DFT results

- Na2Al2SiSb in P4mm: GGA-PBE density 2.902 g/cm³, mean distance to the nearest neighbour 2.825 Å, lattice constant a 4.368 Å, lattice constant c 7.492 Å, mean distance from the Sb site to its 4 nearest neighbours 2.845 Å
- ThAl in Cmcm: DFT-LDA volume 25.4 Å³/atom
- zinc-blende SiGe: PET-MAD-S 1.6 (machine-learned potential) volume 21.4 Å³/atom
- Ba2SrTi3O9 in P4mm, (001) in-plane biaxial strain of +1.6%: GGA-PBEsol mean electron mass 0.59 m_e
- TiV2NbS8 in Pm: GGA-PBEsol volume 18.1 Å³/atom
- PbSiS4 in P-4m2: PBE+D3(BJ) calculated smallest direct gap 0.669 eV
- Ga2PC2 in I4/mmm: MACE-MPA-0 (machine-learned potential) (remark: doubtful: it relaxed to a cell whose proportions differ from the given one's by over 8%) energy of formation 0.84 eV/atom
- Y3CH5 in P-62m: SevenNet-l3i5 (machine-learned potential) energy of formation -0.26 eV/atom
- GeSi7 in Amm2, (100) in-plane biaxial strain of -0.5%: optB86b-vdW (remark: doubtful) mean electron mass 0.32 m_e
- stishovite (SiO2) in P42/mnm: SevenNet-l3i5+D3(BJ) (machine-learned potential) energy of formation -2.73 eV/atom; vs experiment: formation enthalpy = -874.4 kJ/mol (stishovite, 298 K)
- simple cubic Sb, pressurized to 0.5 GPa: AM05 volume 28.7 Å³/atom; vs experiment: Sb (Pm-3m) at ambient pressure: volume = 31.55 Å³/atom (diffraction)
- Bi3SbSe6 in R3m: DFT-LDA shear modulus (Hill average) 28.86 GPa, Young's modulus (Hill average) 71.85 GPa, elastic constant C11 99.39 GPa, elastic constant C12 27.90 GPa, elastic constant C13 30.55 GPa, elastic constant C33 57.84 GPa
- KPd2O3 in R-3m: GGA-PBEsol lattice constant a 6.116 Å, lattice constant c 18.23 Å, density 5.061 g/cm³, mean distance to the nearest neighbour 2.126 Å; vs experiment: a = 6.073, c = 18.777 Å (293 K, diffraction)
- ZrPtS4, sheet, +2% uniaxial strain in its plane, at right angles to a shortest lattice vector: GFN1-xTB (tight binding) (remark: without LO-TO splitting) top optical phonon 305 cm-1
- SrVP2 in Cmce: PET-OMat-S (machine-learned potential) volume 23.5 Å³/atom
- NdTbCo2O6 in Pmc21: PBE+U volume 11.3 Å³/atom
- SnZnS2 in P-6m2: rev-vdW-DF2 calculated band gap 1.16 eV
- Pb4C3Ge in P3m1: rVV10 (remark: doubtful) lattice constant c 13.66 Å
- Sn2CdHgTe4 in Cm: HSE calculated smallest direct gap 0.947 eV
- GaB3N2As2 in Pmm2: HSE06@PBE calculated smallest direct gap 1.950 eV
- LuTaO4 in P-4m2: GGA-PBEsol (remark: doubtful) mean electron mass 0.64 m_e
- Ge3SSe2 in Immm: rev-vdW-DF2 energy of formation -0.33 eV/atom
- SrHf7 in Pmm2, (001) biaxial strain, ε∥ = +2.25%, ε⊥ = 0: GGA-PBEsol density of states within about 0.2 eV of the Fermi level 0.905 states/eV per atom, energy relative to the unstrained cell 14.51 meV/atom, mean in-plane stress, positive in tension 4.416 GPa
- CdInAlO4 in R3m, -1% uniaxial deformation along [0001]: GGA-PBEsol volume 12.2 Å³/atom